Simulation summary

## CeB2C2 [P4/mbm]
DFT-PBEsol results
remark: the magnetic order is undecided
largest atom-resolved magnetic moment: 0.32 μ_B
saturation magnetisation μ_0M_s: 0.09 T
absolute spin polarisation at the Fermi level: 49 %
E(lowest non-FM order) − E(FM): 1 meV per magnetic atom
observed: ordered moment = 1.5 μB (for Ce, 4.7 K, neutron powder diffraction)

## Tb3Ir3Ga8 [Immm], (011) surface
DFT-r2SCAN results
surface energy γ: 1.37 J/m^2

## AuBi2 [P-3m1]
r2SCAN+D4 results
atomic volume: 28.1 A^3/atom

## Mg2TeBr2 [R-3m]
HSE06+D3 results
calculated band gap Eg: 2.17 eV

## Li2MgGeTe4(112) surface [I-4]
DFT-r2SCAN results
surface energy γ: 0.40 J/m^2

## LaTaSi3 [P6_3/mmc]
DFT-r2SCAN results
calculated band gap Eg: 0.00 eV

## Y3SiN2(102) surface [Pmmn]
r2SCAN+rVV10 results
vacuum work function: 2.98 eV

## X2 phase YSO, Zn interstitial (Zn_i)
r2SCAN, against HSE06's band edges results
donor energy level below the bottom of the conduction band: 2.31 eV
energy of the defect's acceptor level (E_VBM = 0): 5.60 eV
ionisation energy of the defect's deepest level with respect to the closer band edge: 2.31 eV

## Er2SiI2(0001) surface [R-3m]
HSE06, as a correction to r2SCAN+rVV10 results
remark: 4f levels left out
IP_HSE06: 4.64 eV
hybrid-functional (HSE06) electron affinity at the most stable facet: 4.35 eV

## TaIrSi [Pnma]
DFT-r2SCAN results
rigidity modulus: 139 GPa
tensile modulus: 358 GPa

## CuSbTe [C2/m]
r2SCAN+rVV10 results
K0: 45 GPa

## Li2HgSiSe4 [I-42m]
r2SCAN+rVV10 results
crystal density: 4.92 g cm⁻³
signed distance to the hull of all other phases (positive above): -10 meV atom⁻¹
cohesion energy: 3.28 eV per atom

## TaNbC [P3m1]
DFT-r2SCAN results
rigidity modulus: 129 GPa
tensile modulus: 330 GPa

## KAu2Cd4 [P42/mnm], neutral Cd vacancy, Cd-rich
DFT-r2SCAN results
formation energy E_f: 0.98 eV

## Cs3Hg2MnCl9(10-10) surface [P-3m1]
HSE06, as a correction to r2SCAN+rVV10 results
IP_HSE06: 6.37 eV
hybrid-functional (HSE06) electron affinity at the most stable facet: 5.29 eV

## Ag2InBS4 [I-4], neutral Ag vacancy (VAg), μ_Ag at the Ag-rich limit
r2SCAN+rVV10 results
formation energy E_f: 0.71 eV

## Co3RuGa4 [Pmmm], double counting: fixed, kelvin: 600
r2SCAN+DMFT at 600 K with a fixed double counting results
percentage of magnetic-ion-derived states at the poorer edge of the DMFT gap Eg, reported as 0 if Eg is zero or set by a wide band: 0.00 %

## Dy3SiS2(103) surface [Immm]
RPBE results
E_ads(N) from RPBE: -0.33 eV

## Ruddlesden-Popper Sr3Fe2O6(001) surface
RPBE results
E_ads(H) from RPBE: -0.24 eV

## Ti3IrN [Cmcm]
DFT-PBEsol results
K0: 221 GPa

## Lu24Cu23TiO72 [P-1]
r2SCAN+U results
remark: the magnetic order is undecided
largest atom-resolved magnetic moment: 0.31 μ_B
saturation magnetisation μ_0M_s: 0.01 T

## Ga3O3(AsO4) [R3m], (11-20) surface plane
DFT-r2SCAN results
surface energy γ: 1.71 J/m^2

## Zn5TeS4 [I-4m2]
G0W0 from r2SCAN (with r2SCAN's spin-orbit coupling added) results
calculated G0W0+SOC direct band gap: 2.41 eV
calculated ΔEg (direct minus fundamental, SOC-corrected G0W0): 0.00 eV

## SrGa2As2 [P2/m]
DFT-r2SCAN results
crystal density: 5.13 g cm⁻³
signed distance to the hull of all other phases (positive above): -21 meV atom⁻¹
cohesion energy: 3.43 eV per atom
observed: density = 5.175 g/cm³ (monoclinic, 200 K, X-ray density)

## ZnC4H2O4·2H2O(11-1) surface [P2_1/c]
r2SCAN+rVV10 results
surface energy γ: 0.28 J/m^2

## Sr2MgGe2O7 [P-42_1m]
DFT-r2SCAN results
atomic volume: 14.8 A^3/atom

## CaZn4O5 [P3m1]
DFT-r2SCAN results
CB to CB+1 separation ΔE at the CBM k-point: 0.77 eV
smallest energy separation to the next band among states near the valence band maximum: 0.00 eV
minimum eigenvalue of the hole effective-mass tensor: 1.39 m0
magnitude of the exchange splitting of the valence band edge: 0.00 eV
splitting between the top two valence bands at the VBM: 0.00 eV

## AgHg2InS4 [Cm], Na on Hg's site
the study of a defect (r2SCAN+rVV10, against HSE06's band edges) results
E_f(defect) at EF = (EV + EC)/2 for the most favorable chemical potentials: 0.63 eV

## CeTmRu(011) surface [Pnma]
DFT-r2SCAN results
surface energy γ: 1.23 J/m^2

## orthorhombic stannous tungstate
DFT-HSE06 results
calculated minimum direct band gap: 2.11 eV
bandgap calculated with spin–orbit coupling (SOC): 2.00 eV
observed: band gap = 1.7 eV (α, approximate); SnWO4 (β, P213): band gap = 2.7 eV (approximate)

## C40 VSi2 [P6422], (0001) surface, slab: large
BEEF-vdW, on RPBE's structures results
adsorption energy ΔE_ads of CH3 calculated with the BEEF-vdW functional: 0.47 eV

## MnAl15W8O48 [C2]
DFT-HSE06 results
formation energy per atom: -2.58 eV per atom